Computed values

Q: What does DFT (LDA) give for Sc4AlN5 (space group C2/m)?
A: The average volume per atom is 10.4 Å³ per atom.

Task: estimate the MACE-MPA-0 (machine-learned potential) result for RhNiAl2 (space group P4/mmm).
Answer: average volume per atom 12.8 Å³ per atom

Task: estimate the DFT (LDA) result for alpha-Na2MgPb.
Answer: average volume per atom 27.0 Å³ per atom
Experiment gives it a volume of 28.75 Å³/atom (293 K, diffraction).

Q: What does DFT (r2SCAN) give for Li8Na4Hg3Pb (space group Pm-3m)?
A: The average volume per atom is 20.4 Å³ per atom.

Q: What does SevenNet-0 (machine-learned potential) give for Li2ScInO4 (space group I-4m2)?
A: The average volume per atom is 10.9 Å³ per atom.

Task: estimate the r2SCAN+rVV10 result for GeBiSbSe4 (space group R3m).
Answer: average volume per atom 26.6 Å³ per atom

Q: What does DFT (r2SCAN) give for ZrTa2Nb3N6 (space group Pm)?
A: The average volume per atom is 10.8 Å³ per atom.

Task: estimate the DFT (PBE) result for chalcopyrite MgSiN2 (space group I-42d).
Answer: average volume per atom 10.8 Å³ per atom

Q: What does DFT (PBEsol) give for TiSn3S4TeSe3 (space group R3m)?
A: The average volume per atom is 24.5 Å³ per atom.

Q: What does MACE-MPA-0 (machine-learned potential) give for TiIrO4 (space group Cmmm)?
A: The average volume per atom is 11.1 Å³ per atom.

Q: What does PET-OMat-S (machine-learned potential) give for Sc3InAl2N6 (space group C2/m)?
A: The average volume per atom is 10.8 Å³ per atom.

Q: What does PBE+D3(BJ) give for Sb8Te5S7 (space group Pm)?
A: The average volume per atom is 27.1 Å³ per atom.

Q: What does MACE-MPA-0 (machine-learned potential) give for ZnSnO3 (space group C2/m)?
A: The average volume per atom is 12.8 Å³ per atom.

Task: estimate the DFT (PBE) result for YSc6AlN8 (space group Fm-3m).
Answer: average volume per atom 11.6 Å³ per atom

Q: What does DFT (PBEsol) give for In4As3N (space group Pm-3m)?
A: The average volume per atom is 20.4 Å³ per atom.

Q: What does DFT (PBE) give for LaNiGa2 (space group Cmmm)?
A: The average volume per atom is 20.1 Å³ per atom.

Q: What does DFT (r2SCAN) give for InGa2Al3N6 (space group P1)?
A: The average volume per atom is 11.5 Å³ per atom.

Task: estimate the PET-MAD-S 1.6 (machine-learned potential) result for Sb4SeSTe4 (space group Pm).
Answer: average volume per atom 32.3 Å³ per atom

Q: What does PET-OMAD-S (machine-learned potential) give for TaNbSb2 (space group Imm2)?
A: The average volume per atom is 20.7 Å³ per atom.

Task: estimate the PET-OMAD-S (machine-learned potential) result for beta-TaNO.
Answer: average volume per atom 10.6 Å³ per atom
Measurements on TaNO (P21/c) find a volume of 10.66 Å³/atom (diffraction).

Q: What does PET-OMat-S+D3(BJ) (machine-learned potential) give for TlAlPAs (space group P3m1)?
A: The average volume per atom is 24.9 Å³ per atom.

Q: What does MACE-MPA-0 (machine-learned potential) give for LaScBiAlO6 (space group R3)?
A: The average volume per atom is 13.3 Å³ per atom.

Q: What does DFT (PBEsol) give for AlInB10As12 (space group Cm)?
A: The average volume per atom is 15.4 Å³ per atom.

Q: What does PET-OMat-S (machine-learned potential) give for W2Al2BiSb (space group Amm2)?
A: The average volume per atom is 18.2 Å³ per atom.

Task: estimate the DFT (PBE) result for MgZn2-type LuOs2.
Answer: average volume per atom 17.4 Å³ per atom

Task: estimate the PET-OMAD-S (machine-learned potential) result for Be4SeS3 (space group P-43m).
Answer: average volume per atom 14.8 Å³ per atom

Q: What does PET-OMAD-S (machine-learned potential) give for In4AlAs2P2Sb (space group C2)?
A: The average volume per atom is 26.9 Å³ per atom.

Q: What does DFT (PBEsol) give for W2CrMoO12 (space group Pmm2)?
A: The average volume per atom is 13.6 Å³ per atom.

Q: What does EAM (force field) give for Co2Pd3PtNi2 (space group Amm2)?
A: The average volume per atom is 13.0 Å³ per atom.

Q: What does RPBE give for Ni3PdGe2Si2 (space group Pm)?
A: The average volume per atom is 14.1 Å³ per atom.

Q: What does DFT (LDA) give for CdZn5TeS2Se3 (space group Cm)?
A: The average volume per atom is 22.3 Å³ per atom.

Task: estimate the MACE-MPA-0 (machine-learned potential) result for Na2CO3 (space group C2/m).
Answer: average volume per atom 12.2 Å³ per atom
In experiments on it, the volume is 11.39 Å³/atom (110 K, diffraction).